First-principles data

| Crystal | Symmetry | Case | observed | Theory | Remark | Result |
|---|---|---|---|---|---|---|
| Ge₄SSeTe₂ | - | 2D sheet | - | rev-vdW-DF2 | doubtful | b-axis length 4.422 Å |
| SnO (tin monoxide) | - | 2D sheet | - | DFT (PBEsol) | doubtful | b-axis length 3.755 Å |
| LiFeH₄ | Cmmm, #65 | - | - | DFT (PBE) | doubtful | b-axis length 6.439 Å |
| LuYTa₂O₈ | C2, #5 | - | - | DFT (PBE) | doubtful | b-axis length 11.02 Å; mean bond length between the Lu site and its 8 nearest neighbours 2.351 Å |
| YGaSe₂H₂ | Pmm2, #25 | - | - | DFT (PBEsol) | doubtful | b-axis length 3.889 Å; mean nearest-neighbour distance 2.241 Å |
| Sn₂Ge₂SeTe₃ | Pm, #6 | (001) biaxial strain, ε = -0.5% | - | r²SCAN+rVV10 | - | b-axis length 4.173 Å; unit cell dimension c 11.88 Å; density 6.065 g cm⁻³; mean nearest-neighbour distance 2.722 Å; shortest Se–neighbor distance in the first coordination shell 2.513 Å; d_max from Se to its first coordination shell 2.790 Å |
| KCrAs₂O₇ | C2, #5 | (001) biaxial strain, ε = -1.5% | - | DFT (PBEsol) | - | b-axis length 8.255 Å |
| InAuO | Cmme, #67 | - | - | DFT (PBEsol) | doubtful | b-axis length 8.485 Å; mean bond length between the Au site and its 2 nearest neighbours 2.014 Å |
| AlPS₂Te₂ | C2, #5 | (001) biaxial strain, ε = +3% | - | PBE+D3(BJ) | doubtful | b-axis length 9.770 Å |
| ScTaCl₈ | P2, #3 | (001) biaxial strain, ε = +2% | - | PBE+D3(BJ) | doubtful | b-axis length 7.439 Å; unit cell dimension c 6.230 Å |
| LiAgFeTe2 | C2/m | at 6 GPa | - | DFT (PBEsol) | not the ground state; doubtful | b-axis length 7.580 Å |
| Ag₂H₂OS | Pm, #6 | - | - | DFT (PBEsol) | - | b-axis length 4.166 Å; unit cell dimension c 4.813 Å; density 5.322 g cm⁻³; mean nearest-neighbour distance 1.544 Å; lattice angle β of the conventional cell 97.35 deg |
| InS | Pnnm | started as Pnnm | a = 4.451, b = 10.65, c = 3.946 Å (orthorhombic, single crystal, 275 K, single-crystal X-ray diffraction, on the paper's own axes), density 5.18 g/cm³ | r2SCAN meta-GGA | - | b-axis length 10.65 Å; unit cell dimension c 3.962 Å; density 4.901 g cm⁻³; mean nearest-neighbour distance 2.524 Å; d_min(In–any atom) 2.524 Å |
| Ga | Cmce | -4.5% biaxial strain in the (001) plane | Ga (Cmce): a = 4.511, b = 7.645, c = 4.517 Å (diffraction, on the paper's own axes) | DFT (PBEsol) | doubtful | b-axis length 7.303 Å; unit cell dimension c 4.713 Å; d_max from Ga to its first coordination shell 2.718 Å |
| LiCH3O3 | Pna21 | -1.5% biaxial strain in the (001) plane | LiCH3O3 (Pna21): a = 9.986, b = 6.488, c = 4.852 Å (single crystal, 290 K, single-crystal X-ray diffraction, on the paper's own axes) | PBE+D3(BJ) | doubtful | b-axis length 6.301 Å |
| GaAl₂As₃ | Cmcm, #63 | under 6 GPa | - | DFT (PBE) | doubtful | b-axis length 22.66 Å |